Simulation summary

Compound  Symmetry  Case  Functional  Remark  Result  measured
tetragonal TiZnCu2Te4  #111  temperature: 900, bands: hse06, carriers: holes, doping: 19  r2SCAN's bands fitted to HSE06's (with spin-orbit coupling)  -  band gap of the bands used, in HSE06 with spin-orbit coupling 1.78 eV  -
MgPtO3  R-3  -  hybrid DFT (HSE06)  -  volume 11 Å³/atom  -
In$_2$Te$_3$Se$_2$  C2/m, #12  -  MPB, on r2SCAN+rVV10 with the gap of HSE06  -  least pitch of two waveguides at 1550 nm 867 nm  -
CsCl-type CaPd  Pm-3m  (111) surface  DFT (r2SCAN)  -  work function 3.1 eV  -
InSbTeSe$_2$  R3m, #160  temperature: 900, bands: hse06, carriers: holes, doping: 19  r2SCAN's bands fitted to HSE06's (with spin-orbit coupling)  -  band gap of the bands used, in HSE06 with spin-orbit coupling 0.68 eV  -
BaNbO$_3$  R-3m, #166  -  r2SCAN+rVV10  -  volume 15 Å³/atom  BaNbO3 (Pm-3m): volume 13.18 Å³/atom (diffraction)
V$_2$CSb  P6$_3$/mmc, #194  -  DFT (r2SCAN)  -  root-mean-square Fermi velocity 3.87 10⁵ m/s  -
RbCuSe  P6$_3$/mmc, #194  wavelength: 980, thickness: 1500, diameter: 20, bias: 2, gap: HSE06, bands: hse06  a photodiode's simulation (drift-diffusion, with HSE06's gap and carriers and r2SCAN+rVV10's spectrum)  for evenly absorbed light, since the calculation absorbs none  photodiode bandwidth 3.34 GHz; saturation current density 418.8 A/cm²  -
BeGaAsTe  Pmn2$_1$, #31  -  DFT (r2SCAN)  -  electronic permittivity 8.98  -
Si2Te3  R-3m  -  the RPA on formation and cohesion (on r2SCAN's orbitals)  -  formation energy by the RPA 0.07 eV per atom; cohesive energy by the RPA 3.04 eV per atom  Si2Te3 (P-31c): formation enthalpy -18.3 kcal/mol (mass spectrometry of vapour)
Bi$_4$Te$_3$S$_3$  R3m, #160  -  hybrid DFT (HSE06)  -  calculated least direct gap 0.73 eV  Bi2Te1.5S1.5 (alloy, R-3m): band gap 0.2 eV (ARPES at 10-80 K)
Mg3In2B2  P-6m2  -  DFT (r2SCAN)  -  volume 17 Å³/atom  -